{"formula": "AgAuI₂", "sg": "No. 111", "xc": "hybrid DFT (HSE06)", "calculated band gap [eV]": 2.39}
{"formula": "Co₂ZrPb", "sg": "No. 225", "xc": "DFT (PBE)", "density [g/cm³]": 10.64, "energy above competing phases [meV/atom]": 169, "cohesive energy [eV/atom]": 4.87, "states at Fermi level [per eV per atom]": 0.23}
{"formula": "MnWO4", "sg": "F-43m", "xc": "r2SCAN+U", "density [g/cm³]": 3.01, "energy above competing phases [meV/atom]": 126, "observed": "MnWO4 (huebnerite, P2/c): density = 7.12 g/cm³ (natural mineral)"}
{"formula": "Sr₂MnOF₅", "sg": "No. 12", "xc": "r2SCAN+U", "net moment [μB/atom]": 0.00}
{"formula": "NaInSi₂O₆", "sg": "No. 15", "xc": "DFT (r2SCAN)", "volume [Å³/atom]": 11.7, "observed": "volume = 11.59 Å³/atom (diffraction)"}
{"formula": "CoNi₅Ga", "sg": "No. 8", "case": "double counting: fixed, kelvin: 600", "xc": "PBEsol+DMFT at 600 K with a fixed double counting", "magnetic ions' share of the states at the poorer edge of the gap by DMFT, taken as 0 if there is no gap or a wide band sets it [%]": 0.0}
{"formula": "AgMo₃Te₃", "sg": "No. 176", "xc": "DFT (r2SCAN)", "shear modulus [GPa]": 16, "Young's modulus [GPa]": 42}
{"formula": "CNCl₃", "sg": "No. 19", "xc": "r2SCAN+D4", "density [g/cm³]": 1.88, "energy above competing phases [meV/atom]": 262}
{"formula": "Rb₂₃Pb₈Sc₁₅O₃₀", "sg": "No. 2", "xc": "r2SCAN+rVV10", "volume [Å³/atom]": 23.1}
{"formula": "Re2Be2C3", "sg": "P63/mmc", "xc": "DFT (r2SCAN)", "density [g/cm³]": 11.78, "energy above competing phases [meV/atom]": 383, "cohesive energy [eV/atom]": 6.32, "states at Fermi level [per eV per atom]": 0.43}
{"formula": "EuCuAs", "sg": "I41md", "xc": "DFT (PBE)", "net moment [μB/atom]": 2.33, "observed": "EuCuAs (hexagonal BeZrSi-type, P63/mmc): saturation moment per atom = 2.353 μB (single crystal, in a saturating field, 2 K, magnetometry)"}
{"formula": "Bi₂O₂Te", "sg": "No. 139", "xc": "hybrid DFT (HSE06)", "calculated least direct gap [eV]": 1.72, "calculated band gap with spin-orbit coupling [eV]": 0.10}
{"formula": "Ac₃Au₃Sb₄", "sg": "No. 220", "xc": "DFT (r2SCAN)", "calculated least direct gap [eV]": 0.80}
{"formula": "Ba₂TeF₂", "sg": "No. 139", "xc": "r2SCANh", "calculated least direct gap [eV]": 3.26, "density [g/cm³]": 5.45, "energy above competing phases [meV/atom]": -4}
{"formula": "Ta4Fe5Si3", "sg": "Amm2", "xc": "DFT (PBE)", "density [g/cm³]": 11.42, "energy above competing phases [meV/atom]": 19, "cohesive energy [eV/atom]": 6.42, "states at Fermi level [per eV per atom]": 0.73}
{"formula": "TmZn₃", "sg": "No. 62", "xc": "DFT (r2SCAN)", "density of Tm d states at the Fermi level [per eV per Tm atom]": 0.88}
{"formula": "Tl₂HgO₂", "sg": "No. 58", "xc": "rev-vdW-DF2", "calculated least direct gap [eV]": 0.91}
{"formula": "Rb₂NaTlF₆", "sg": "No. 225", "xc": "DFT (r2SCAN)", "density [g/cm³]": 5.01, "energy above competing phases [meV/atom]": -41, "cohesive energy [eV/atom]": 3.67}
{"formula": "TlMgCl₃", "sg": "No. 62", "xc": "r2SCAN+rVV10", "volume [Å³/atom]": 24.1}
{"formula": "EuS₃", "sg": "No. 41", "xc": "r2SCAN+rVV10", "remark": "the magnetic order is undecided", "net moment [μB/atom]": 1.75}
{"formula": "YFe4B4", "sg": "P42/n", "xc": "DFT (r2SCAN)", "largest atomic moment [μB]": 1.73, "magnetisation [T]": 0.00, "size of the spin polarisation at Fermi level [%]": 0.0, "lead of parallel spins over the best other order [meV per magnetic atom]": -90}
{"formula": "BaSnSe2S", "sg": "Pnma", "xc": "r2SCAN+rVV10", "volume [Å³/atom]": 26.9}
{"formula": "olivine-type Mg₂SiSe₄", "xc": "HSEsol", "net moment [μB/atom]": 0.00}
{"formula": "Fe₂Ge", "sg": "No. 57", "xc": "DFT (r2SCAN)", "energy of formation [eV/atom]": 0.04}
{"formula": "cotunnite-type SrH2", "sg": "Pnma", "xc": "DFT (PBE)", "density [g/cm³]": 3.32, "energy above competing phases [meV/atom]": -542, "cohesive energy [eV/atom]": 2.59, "observed": "density = 3.27 g/cm³ (distorted PbCl2 type), cohesive energy = 2.69 eV per atom"}
{"formula": "Zr₂MoB₂", "sg": "No. 127", "xc": "DFT (r2SCAN)", "energy of formation [eV/atom]": -0.61}
{"formula": "Pd₅In₄", "sg": "No. 164", "xc": "the RPA on formation and cohesion (on PBEsol's orbitals)", "cohesive energy by the RPA [eV per atom]": 3.56}
{"formula": "Cs₃Fe₂F₉", "sg": "No. 194", "xc": "hybrid DFT (HSE06)", "narrowing of the HSE06 gap on aligning the spins [eV]": 0.03, "HSE06 gap with parallel spins [eV]": 5.13}
{"formula": "MnBe4P", "sg": "F-43m", "xc": "hybrid DFT (HSE06)", "calculated band gap [eV]": 0.00}
{"formula": "NiMnAl₂O₆", "sg": "No. 146", "xc": "r2SCAN+U", "largest atomic moment [μB]": 2.62, "lead of parallel spins over the best other order [meV per magnetic atom]": -48.5}
{"formula": "Tl₂CdSnTe₄", "sg": "No. 121", "xc": "r2SCAN+rVV10", "electron mass in the lightest direction [mₑ]": 0.18, "electron mass in the heaviest direction [mₑ]": 0.24, "density-of-states mass of the electrons [mₑ]": 0.51, "electrons' distance to the next band at their edge [eV]": 1.81, "electrons' least distance to the next band, among the states near their edge [eV]": 1.48, "hole mass in the lightest direction [mₑ]": 0.31}
{"formula": "Sr2(PO4)F", "sg": "I-42d", "xc": "DFT (r2SCAN)", "energy of formation [eV/atom]": -3.32}